Computed values

Crystal; Space group; System; Functional; Remark; Result; expt.
RuSi2; I4/mcm; -; DFT-HSE06; -; density of states within about 0.2 eV of the Fermi level 0.342 states/eV per atom; -
YSi2; P6/mmm; -; HISS; -; "density of states within about 0.2 eV of the Fermi level 0.567 states/eV per atom; mean Fermi velocity 7.016 10⁵ m/s"; -
ZrTaB4; Immm; -; LDA (VWN); -; density of states within about 0.2 eV of the Fermi level 0.237 states/eV per atom; -
AgAuCuSbTe4; P222; lattice fixed to that of AgAuCuVTe4; HISS; -; density of states within about 0.2 eV of the Fermi level 0.476 states/eV per atom; -
TiAl; Pm-3m; on the lattice of FeAl; rSCAN; -; "density of states within about 0.2 eV of the Fermi level 0.622 states/eV per atom; mean Fermi velocity 4.251 10⁵ m/s"; -
TaNbMo2C3; R3m; -; SOGGA; -; density of states within about 0.2 eV of the Fermi level 0.454 states/eV per atom; -
hexagonal Mn3Ge; P6_3/mmc; biaxially strained by +2.4% in the (0001) plane; DFT-r2SCAN; -; "density of states within about 0.2 eV of the Fermi level 0.746 states/eV per atom; spin polarisation near the Fermi level -40.27 %; largest spin moment on one atom 3.724 μB; energy relative to the unstrained cell 6.273 meV/atom; mean in-plane stress, positive in tension 2.724 GPa"; unstrained Mn3Ge (hexagonal, breathing kagome, P63/mmc): ordered moment 2.2 μB (for Mn, 10 K, polarized neutron diffraction)
FeRhCoSi; F-43m; -; DFT (LDA); -; "density of states within about 0.2 eV of the Fermi level 1.538 states/eV per atom; mean Fermi velocity 1.876 10⁵ m/s; spin polarisation near the Fermi level -69.74 %; largest spin moment on one atom 2.733 μB"; -
Ni2PtPd; P4/mmm; -; DFT-PBEsol; -; "density of states within about 0.2 eV of the Fermi level 1.581 states/eV per atom; mean Fermi velocity 2.662 10⁵ m/s; spin polarisation near the Fermi level -58.26 %; largest spin moment on one atom 0.741 μB"; -
PdNiBi; P-62m; -; r²SCAN+rVV10; doubtful; density of states within about 0.2 eV of the Fermi level 0.432 states/eV per atom; -
SrMnRuP2; I-4m2; -; DFT-r2SCAN; "not the ground state; doubtful: it relaxed to a cell whose proportions differ from the given one's by over 8%"; "density of states within about 0.2 eV of the Fermi level 0.427 states/eV per atom; spin polarisation near the Fermi level -13.63 %; largest spin moment on one atom 2.915 μB"; -
W2NiAl3; R-3m; -; DFT-PBEsol; -; "density of states within about 0.2 eV of the Fermi level 0.416 states/eV per atom; shear modulus (Hill average) 140.9 GPa; Young's modulus (Hill average) 345.1 GPa; elastic constant C11 376.2 GPa; elastic constant C12 104.2 GPa; elastic constant C13 113.3 GPa"; -
Ag2CuIn; P4/mmm; -; DFT-r2SCAN; -; "density of states within about 0.2 eV of the Fermi level 0.276 states/eV per atom; mean Fermi velocity 12.14 10⁵ m/s; Drude plasma energy (mean over directions) 8.611 eV; Drude plasma energy (in the basal plane) 8.755 eV; resistivity times mean free path, ρλ (mean over directions) 8.833 10⁻¹⁶ Ω m²; resistivity times mean free path, ρλ (in the basal plane) 8.454 10⁻¹⁶ Ω m²"; -
WGa3; Pmm2; -; BEEF-vdW; -; "density of states within about 0.2 eV of the Fermi level 0.386 states/eV per atom; mean Fermi velocity 5.244 10⁵ m/s"; -
ScNb2Mn3; P4/mmm; -; SCAN; doubtful: the cells may be in different spin or electronic states, so their differences needn't come from the stated change; "density of states within about 0.2 eV of the Fermi level 1.095 states/eV per atom; spin polarisation near the Fermi level -33.54 %; largest spin moment on one atom 2.808 μB"; -
PtRh3; Pm-3m; -; DFT-HSE06; -; "density of states within about 0.2 eV of the Fermi level 0.994 states/eV per atom; mean Fermi velocity 5.555 10⁵ m/s"; -
CsZn2; Imma; lattice fixed to that of CsHg2; DFT (LDA); -; density of states within about 0.2 eV of the Fermi level 0.539 states/eV per atom; -
Ca2RuZn3; R-3m; -; rVV10; -; density of states within about 0.2 eV of the Fermi level 0.553 states/eV per atom; -
MgLu3Y2; P4/mmm; lattice fixed to that of MgLa3Y2; AM05+U; -; density of states within about 0.2 eV of the Fermi level 1.606 states/eV per atom; -
CoNi; R-3m; -; DFT-HSE06; -; "density of states within about 0.2 eV of the Fermi level 0.111 states/eV per atom; spin polarisation near the Fermi level 98.99 %; largest spin moment on one atom 1.879 μB"; CoNi (alloy, Fm-3m): ordered moment 1.8 μB (for Co, neutron diffuse scattering)
AuTeH; P-1; -; SCAN+rVV10; -; density of states within about 0.2 eV of the Fermi level 0.095 states/eV per atom; -
TiNiCuAl; F-43m; -; DFT (LDA); -; "density of states within about 0.2 eV of the Fermi level 0.493 states/eV per atom; mean Fermi velocity 3.175 10⁵ m/s"; -
RbNaHgF6; P312; lattice fixed to that of CsNaHgF6; r²SCAN+SOC; -; density of states within about 0.2 eV of the Fermi level 1.233 states/eV per atom; -
1T-TaSe2; P-3m1; +1.6% uniaxial strain along [11-20]; r²SCAN+D3(BJ); -; "density of states within about 0.2 eV of the Fermi level 0.538 states/eV per atom; mean Fermi velocity 5.088 10⁵ m/s; energy relative to the unstrained cell 2.401 meV/atom; uniaxial stress, positive in tension 2.024 GPa"; -